First-principles data

We ran MACE-MPA-0 (machine-learned potential) on In2Ga2SeTe3 (Fmm2) (at 4.5 GPa) and found that its cell volume per atom is 26.6 Å³/atom.
When PdAuSn4Sb4 (C222) is calculated with DFT (PBEsol), the cell volume per atom is 24.7 Å³/atom.
When AlN (F-43m) is calculated with DFT (PBEsol), the εs is 8.5. When AlN (F-43m) is measured, the static permittivity is 8.07 (film, from the ellipsometric dielectric function).
When Ba2YNbO6 (Fm-3m) is calculated with SevenNet-0 (machine-learned potential), the cell volume per atom is 15.7 Å³/atom. Experimentally, it has a volume of 14.99 Å³/atom (diffraction).
We ran HSE06@PBE on K2SiF6 (Fm-3m) and found that its calculated electronic band gap is 10.44 eV. Experiment gives it an optical gap of 9.6 eV (powder, 7.3 K, exciton peak in synchrotron VUV luminescence excitation spectrum).
When ScCrFeCoO6 (R3) is calculated with MACE-MPA-0 (machine-learned potential), the cell volume per atom is 10.5 Å³/atom.
We ran DFT (PBEsol) on a 2D form of ZrNBr (strained -2% along both in-plane axes) and found that its ionization energy is 6.15 eV.
When SnTiO2Se (Pmm2) is calculated with DFT-LDA (remark: doubtful), the ρ_calc is 5.666 g/cc, the average nearest-neighbor distance ⟨dNN⟩ is 2.114 Å, the lattice parameter along the a axis is 3.689 Å and the c is 4.381 Å.
We ran vdW-DF-cx on MoReS4 (R3m) (at p = 1.5 GPa) and found that its cell volume per atom is 16.8 Å³/atom.
We ran DFT (PBEsol) on Ag2HgSnSe4 (I-42m) and found that its stiffness matrix element C44 is 19.67 GPa, its melting temperature Tm is 600.3 K, its Poisson's ratio νH in the Hill approximation is 0.386, its longitudinal sound velocity vl (polycrystalline) is 3.325 km s⁻¹, its transverse wave speed cT in a polycrystalline solid is 1.434 km s⁻¹ and its Debye temperature (elastic) is 160.0 K. Experimentally, Ag2HgSnSe4 (Pmn21) has a melting point of 557 °C (congruent).
We ran DFT (PBE) on FeCoSi4 (R-3m) and found that its DOS near EF (about ±0.2 eV) is 0.588 states/eV per atom.
When FeCo2Ni (P4/mmm) is calculated with DFT (PBEsol), the net magnetic moment μ is 1.58 μB per atom.
We ran DFT (PBEsol) on Ga2InN3 (P-3m1) and found that its ρ_calc is 7.857 g/cc, its average nearest-neighbor distance ⟨dNN⟩ is 2.159 Å, its lattice parameter along the a axis is 3.085 Å, its c is 7.596 Å and its average Ga-site bond length (6 nearest neighbors) is 2.141 Å.
We ran DFT (PBEsol) on Ni2ReSn (Fm-3m) and found that its enthalpy of formation is 0.27 eV atom⁻¹.
When Ag2CuIn (Pmm2) is calculated with r2SCAN meta-GGA, the cell volume per atom is 16.9 Å³/atom.
When 4H hexagonal Ag is calculated with DFT-LDA, the DOS near EF (about ±0.2 eV) is 0.272 states/eV per atom and the mean Fermi velocity ⟨vF⟩ is 13.60 10⁵ m/s.
When ThBi2 (P4/nmm) (at 1 GPa) is calculated with BLYP, the calculated electronic band gap is 0.00 eV.
When WSTe (R3m) is calculated with DFT-LDA (remark: doubtful: it includes the strain energy of another functional's geometry), the enthalpy of formation is -0.49 eV atom⁻¹.
When Ba2IrO4 (I4/mmm) is calculated with MACE-MPA-0 (machine-learned potential), the lowest Γ-point phonon frequency excluding acoustic modes (imaginary reported as negative) is 80.09 1/cm.
We ran PET-OMAD-S (machine-learned potential) on Cd3Al (P4/mmm) and found that its cell volume per atom is 20.0 Å³/atom.
When a sheet of Ge2PbC3 (+4.8% biaxial strain in its plane) is calculated with r2SCAN meta-GGA, the DOS near EF (about ±0.2 eV) is 0.143 states/eV per atom.
We ran PBE+D3(BJ) on CdHgSeTe (P3m1) (-1% axial strain in the [0001] direction) (remark: without LO-TO splitting) and found that its highest optical phonon frequency at Γ is 174 1/cm.
When Ba2AlTaO6 (Fm-3m) (input structure in space group R-3) is calculated with RPBE, the Hill-averaged shear modulus GH is 93.50 GPa, the Young's modulus (Voigt–Reuss–Hill average) is 231.9 GPa, the stiffness matrix element C11 is 228.1 GPa, the stiffness matrix element C12 is 108.8 GPa and the stiffness matrix element C44 is 126.4 GPa.
When SnSb2Te4 (I-4m2) (in the unit cell of GeSb2Te4) is calculated with DFT (PBEsol), the average nearest-neighbor distance ⟨dNN⟩ is 2.975 Å and the average Sn-site bond length (6 nearest neighbors) is 2.994 Å.